First-principles data

At the r²SCAN+SOC level, monoclinic NbMnTe$_4$ (#10) (cell parameters taken from IrMnTe$_4$) shows an electronic DOS in a window of about ±0.2 eV centered on the Fermi energy of 0.389 states/eV per atom, a maximum local spin moment of 3.764 μ_B and a max. abs. orbital moment on a single atom of 0.047 μ_B. At the r2SCAN meta-GGA level, monoclinic BeZn$_3$Te$_3$S (#8) shows a heat of formation of -0.6 eV atom⁻¹. At the HSE06 hybrid DFT level, orthorhombic GeS (germanium(II) sulfide) (#31) shows a calculated minimum direct band gap of 1.246 eV. When GeS (Pnma) is measured, the smallest direct gap is 1.6 eV (single crystal, room-temperature absorption). According to DFT (PBEsol), hexagonal Ti$_6$BP$_2$ (#189) has a heat of formation of -1.0 eV atom⁻¹. According to HSE06 hybrid DFT, cubic KTaO$_3$ (potassium tantalum oxide) (#221) has a lowest ω$_{opt}$(Γ) (< 0 if imaginary) of -25.67 1/cm. According to r2SCAN meta-GGA, monoclinic NaAlSnTe$_2$Se$_2$ (#5) has a relative permittivity ε$_r$ (electronic contribution, averaged over directions) of 5.817 and a static refractive index n(0) averaged over directions of 2.412. According to HISS+SOC, monoclinic Ge5SSeTe3 (Cm) (+2% biaxial strain parallel to (001), zero out-of-plane strain) has a calculated minimum direct band gap of 1.327 eV, an E$_{strain}$ of 4.881 meV atom⁻¹ and a mean in-plane stress σ$_∥$ (positive = tensile) of 1.454 GPa. At the r2SCAN meta-GGA level, tetragonal Sr$_2$TeF$_2$ (#139) shows a heat of formation of -3.4 eV atom⁻¹. According to r²SCAN+rVV10, BAl2InN3P (Amm2) has a mixing enthalpy with respect to Amm2 BAl$_3$N$_3$P and Amm2 BIn$_3$N$_3$P of -18.67 meV atom⁻¹. According to r2SCAN meta-GGA, tetragonal Al$_2$PSb (#115) ((110)-plane biaxial strain: +2%) has a volume per atom of 25 Å³/atom. At the DFT (PBEsol) level, monoclinic Mg$_2$CdZnSe$_4$ (#8) ((001)-plane biaxial strain: -0.8%) shows an E$_{strain}$ of 0.687 meV atom⁻¹ and a mean in-plane stress σ$_∥$ (positive = tensile) of -0.539 GPa. At the r²SCAN+D3(BJ) level, monoclinic ZrTi$_2$SnS$_8$ (#10) shows a shortest Zr–neighbor distance in the first coordination shell of 2.534 Å and a distance from Zr to its farthest first-shell neighbor of 2.576 Å. According to rVV10, rhombohedral In$_3$GaSe$_2$S$_2$ (#160) has a volume per atom of 28 Å³/atom. According to HSE06 hybrid DFT, SnPb4SeTe4 (C2/m) (+1% uniaxial strain along [001]) has a unit-cell parameter a of 15.04 Å, a b-axis lattice constant of 4.521 Å, a c of 11.22 Å, a crystal density of 7.710 g/cm³, an average nearest-neighbour interatomic distance of 3.151 Å and a shortest Sn–neighbor distance in the first coordination shell of 3.176 Å. According to r2SCAN meta-GGA, trigonal Pd$_3$AgCu$_2$ (#164) ([11-20], [0001] shear strain component = +3.6%) has an average nearest-neighbour interatomic distance of 2.605 Å, a shortest Cu–neighbor distance in the first coordination shell of 2.573 Å and a distance from Cu to its farthest first-shell neighbor of 2.754 Å. According to r²SCAN+D3(BJ)-ATM, tetragonal CdAg$_2$TiS$_4$ (#82) has a static ε$_r$ of 11. At the GFN1-xTB (tight binding) level, rhombohedral Ga$_3$BP$_4$ (#160) shows an isotropic shear modulus μ (Hill approximation) of 40.21 GPa, a Young's modulus E in the Hill approximation of 103.8 GPa, a C$_{11}$ of 132.3 GPa, a C$_{12}$ of 62.44 GPa, a C$_{13}$ of 46.20 GPa and a C$_{33}$ of 174.2 GPa. At the SG4 level, trigonal TlIrTe$_2$ (#164) shows a Debye temperature (elastic) of 169.3 K. At the r2SCAN meta-GGA level, tetragonal MgCd$_2$Be$_2$Te$_5$ (#119) ([001], [110] shear strain component = +3.38%) shows an average nearest-neighbour interatomic distance of 2.638 Å, a shortest Mg–neighbor distance in the first coordination shell of 2.751 Å and a distance from Mg to its farthest first-shell neighbor of 2.769 Å. According to r2SCAN meta-GGA, orthorhombic PtPd$_2$Cu (#65) has a volume per atom of 14 Å³/atom. According to LAK, rhombohedral La$_2$PtAu (#160) has a volume per atom of 31 Å³/atom. According to GFN1-xTB (tight binding), monoclinic W$_2$TiS$_5$Te (#8) has an isotropic shear modulus μ (Hill approximation) of 44.02 GPa, a Young's modulus E in the Hill approximation of 109.3 GPa and a ν$_{VRH}$ of 0.242. At the HSE06 hybrid DFT level, tetragonal BaCuPF (#129) (cell parameters taken from BaMnPF) shows a lowest ω$_{opt}$(Γ) (< 0 if imaginary) of 55.65 1/cm. At the DFT (PBEsol) level, monoclinic Ti$_2$Zr$_4$B$_3$C (#5) (cell parameters taken from Hf$_2$Zr$_4$B$_3$C) shows a lowest ω$_{opt}$(Γ) (< 0 if imaginary) of 143.4 1/cm. According to DFT-LDA, SnBr2I2 (C2/c) has a bulk modulus B$_0$ of 10 GPa. At the DFT-LDA level, cubic Ca$_3$InO (#221) shows an electronic DOS in a window of about ±0.2 eV centered on the Fermi energy of 0.751 states/eV per atom, an isotropic shear modulus μ (Hill approximation) of 21.24 GPa, a Young's modulus E in the Hill approximation of 56.78 GPa, a C$_{11}$ of 64.04 GPa, a C$_{12}$ of 54.65 GPa and a C$_{44}$ of 50.52 GPa. At the HSE06 hybrid DFT level, cubic Sc$_2$Zr$_2$O$_7$ (#227) shows a calculated VBM–CBM gap of 3.4 eV. According to AM05, monoclinic TaAu (#11) (cell parameters taken from VAu) has a ⟨v$_F$⟩ of 5.322 10⁵ m/s. At the r2SCAN meta-GGA level, monoclinic Rb$_2$NaInI$_4$ (#10) ((100)-plane biaxial strain: -0.75%) shows a distance from Rb to its farthest first-shell neighbor of 3.726 Å and a relative change in the (100) interplanar spacing of 0.896 %. According to revTPSS, cubic ZrPd$_2$In (#225) has a heat of formation of -0.7 eV atom⁻¹. According to DFT (PBEsol), tetragonal Mg$_2$CuAlSe$_4$ (#121) ((100)-plane biaxial strain: -1.5%) has a lowest ω$_{opt}$(Γ) (< 0 if imaginary) of 59.17 1/cm. At the HISS level, orthorhombic Ca$_6$CuAu$_2$Bi$_3$ (#71) shows a volume per atom of 28 Å³/atom.